First-principles data

With HSE06, we obtain for Ba4H4ICl3 [I4mm] a calculated smallest direct gap of 4.318 eV.
Calculations on Cs2Pd2PtSe4 [Fmmm] (-1.5% biaxial strain in the (010) plane) with PBE0 yield a calculated smallest direct gap of 2.711 eV.
As measured, unstrained BeO (P63mc) has a band gap of 10.6 eV. With LDA, we obtain for BeO [P42/mnm] (+4.5% uniaxial strain along [100]) a calculated smallest direct gap of 7.170 eV.
Calculations on KNa2LaI6 [R3] (+1% (0001) biaxial strain) with HSE06 yield a calculated smallest direct gap of 4.614 eV.
Calculations on Ba2LaTaO6 [C2/m] (-1% (001) biaxial strain) with HSE06 yield a calculated smallest direct gap of 5.220 eV.
Experiment gives In0.8Ga0.2As (alloy, zinc blende, F-43m) a band gap of 0.55 eV (film, 77 K, photoluminescence). With HSE06, we obtain for In4GaAs5 [I-4] (keeping the In4GaP5 lattice) a calculated smallest direct gap of 1.192 eV.
In the lab, GaP (wurtzite, P63mc) shows a band gap of 2.13 eV (nanostructure, 4 K). With HSE06, we obtain for 2H-GaP a calculated smallest direct gap of 2.200 eV.
Calculations on CsAcTeSe [R3m] (+1% strain along [11-20], no Poisson relaxation) with PBEsol yield a calculated smallest direct gap of 2.165 eV.
Calculations on YZnAsS [R-3m] (keeping the YZnPS lattice) with DD-RSH-CAM yield a calculated smallest direct gap of 2.094 eV.
Calculations on NaLuO2 [R3m] with B3PW91 yield a calculated smallest direct gap of 5.526 eV.
With LDA, we obtain for SbP3O4F4 [P1] a calculated smallest direct gap of 3.097 eV.
Calculations on InGa7P8 [R3m] with SOGGA yield a calculated smallest direct gap of 1.110 eV.
With HSE06@PBE, we obtain for LiBeP [P4/nmm] (+1.5% strain along [001], no Poisson relaxation) a calculated smallest direct gap of 2.313 eV.
Measurements on MgZnO2 (alloy, P63mc) find a band gap of 4.5 eV (film). With RS-DDH, we obtain for MgZnO2 [R-3m] (shear strain of +3.6% between the [0001] and [11-20] directions) a calculated smallest direct gap of 5.487 eV.
With HSE06, we obtain for RbSe [P-6m2] a calculated smallest direct gap of 2.216 eV.
As measured, unstrained MgSe (zinc blende, F-43m) has a band gap of 4.05 eV (300 K). Calculations on MgSe [P42/mnm] (shear strain of +2.25% between the [001] and [110] directions) with TASK yield a calculated smallest direct gap of 5.160 eV.
With WC, we obtain for GeSiO4 [Cmmm] (+1.6% (010) biaxial strain) a calculated smallest direct gap of 2.505 eV.
Calculations on InGa4P3As2 [R3m] (uniaxially strained by +1.5% along [11-20]) with MGGAC yield a calculated smallest direct gap of 1.730 eV.
Calculations on ScGeSbS4 [R3m] with HSEsol yield a calculated smallest direct gap of 0.851 eV.
Calculations on PbAs2Te4 [R-3m] with HSE06 yield a calculated smallest direct gap of 0.903 eV.
Calculations on RbCaSbI6 [P312] with HISS+SOC yield a calculated smallest direct gap of 3.080 eV.
Calculations on TiIrAs [F-43m] (keeping the TiCoAs lattice) with OFR2 yield a calculated smallest direct gap of 2.204 eV.
Calculations on Zn3CdSSe2Te [P1] (+1.6% uniaxial strain along [001]) with HSE06 yield a calculated smallest direct gap of 1.957 eV.
Calculations on Ba2CaS3 [P-3m1] with LDA yield a calculated smallest direct gap of 2.078 eV.
With DSH+SOC, we obtain for Cs3KAu2P2 [Pm] (keeping the Cs3KAg2P2 lattice) a calculated smallest direct gap of 1.742 eV.
Calculations on Zn2PN3 [Cmc21] (uniaxially strained by +2% along [100]) with DD-RSH-CAM yield a calculated smallest direct gap of 5.681 eV.
With HSE06+D3(BJ), we obtain for HfZr2Se3S3 [P1] a calculated smallest direct gap of 1.817 eV.
Calculations on CaAg2SiS3Se [P1] with HSE06 yield a calculated smallest direct gap of 2.254 eV.
With PBEsol, we obtain for H4NF [P63mc] (at 3 GPa) a calculated smallest direct gap of 6.768 eV.
Calculations on SrSnP2O8 [P-3] with vdW-DF3-opt1 yield a calculated smallest direct gap of 4.000 eV.
Calculations on ZnHg2SSe2 [Cmc21] (keeping the CdHg2SSe2 lattice) with r²SCANh yield a calculated smallest direct gap of 0.577 eV.
Calculations on Mg5ZnO6 [R32] (-0.5% (0001) biaxial strain) with HSE06 yield a calculated smallest direct gap of 4.511 eV.